crystal	symmetry	system	observed	functional	remark	result
Ta5ZrC3Ge3	#156	-	-	MACE-MPA-0 (machine-learned potential)	-	formation energy per atom 0.07 eV per atom
Ni3VSe4	#111	biaxially strained by -1% in the (001) plane	-	PBEsol	-	volume per atom 18.0 Å³/atom
Pb2NbIrO6	P4/mmm	P4/mmm order with 33% unlike pairs	-	r2SCAN	-	volume per atom 13.1 Å³/atom
alpha-V2O5	-	+1.5% shear deformation between [001] and [010]	unstrained V2O5 (Pmmn): smallest direct gap = 2.3 eV (powder, diffuse reflectance)	LDA	-	theoretical direct gap E_g,dir 1.911 eV
Al8Ru2Ni3Rh3	#99	-	-	HSE03+SOC	-	density of electronic states g(E) within roughly 0.4 eV on either side of the Fermi level 0.233 states/eV per atom
ZnHgSn2S4	#8	-	-	r2SCAN	-	volume per atom 24.6 Å³/atom
Cr3Ni	Pm-3n	-	-	RPA@r2SCAN	doubtful: it includes the strain energy of another functional's geometry	formation energy per atom 0.09 eV per atom
MnRb2Br4	#69	-2% uniaxial strain parallel to [001]	-	r2SCAN	doubtful	average electron effective mass 4.39 mₑ
Sn3As4	#215	under 3 GPa	-	LDA	-	hole eff. mass (directional harmonic avg.) 0.315 mₑ
In8CuBiNi2	#89	-	-	PET-OMat-S (machine-learned potential)	-	formation energy per atom 0.01 eV per atom
Ga3AlAsBi3	#25	-	-	MACE-MPA-0 (machine-learned potential)	-	volume per atom 30.4 Å³/atom
Li4CaAs2	#12	cell parameters taken from CaLi4P2	-	PBEsol	-	theoretical direct gap E_g,dir 1.781 eV
CoCr	#62	under 10 GPa	-	r2SCAN	-	density of electronic states g(E) within roughly 0.2 eV on either side of the Fermi level 1.088 states/eV per atom
In4AuNi7	#187	-	-	PBEsol	-	volume per atom 14.3 Å³/atom
BiNbO4	Cmc21	-1% uniaxial strain along [010]	-	r2SCAN	-	longest Nb–neighbour distance in the first coordination sphere 2.184 Å; average strain perpendicular to the loading direction 0.097 %
In5GaS8	I-4	-	-	MACE-MPA-0 (machine-learned potential)	-	wavenumber of the lowest-lying optical phonon at the Brillouin zone centre (negative if imaginary) 32.90 1/cm
TaW6Nb	P4/mmm	-	-	PBEsol	-	volume per atom 16.1 Å³/atom
Ti3Zr5Ni8	#139	+2.25% shear deformation between [100] and [001]	-	PET-MAD-S 1.6 (machine-learned potential)	-	E(ε) − E(0) 0.344 meV/atom; σ_shear 0.329 GPa
LaCoAl4	Cmcm	-	-	WC	doubtful: it includes the strain energy of another functional's geometry	formation energy per atom -0.48 eV per atom
C9H5N	#2	-	-	r2SCAN+D3(BJ)	-	wavenumber of the lowest-lying optical phonon at the Brillouin zone centre (negative if imaginary) 26.26 1/cm
PdSiP2	Ima2	-	-	SG4	-	density of electronic states g(E) within roughly 0.4 eV on either side of the Fermi level 0.315 states/eV per atom
Ti4Sr3BaO12	#38	-	-	MACE-MPA-0 (machine-learned potential)	without LO-TO splitting	highest optical phonon frequency at Γ 801 1/cm
SnCdGe2P3As	#1	-	-	MACE-MPA-0 (machine-learned potential)	-	formation energy per atom 0.00 eV per atom
cubic perovskite NiTlF3	#221	biaxially strained by -2% in the (110) plane	-	MACE-MPA-0 (machine-learned potential)	-	volume per atom 13.9 Å³/atom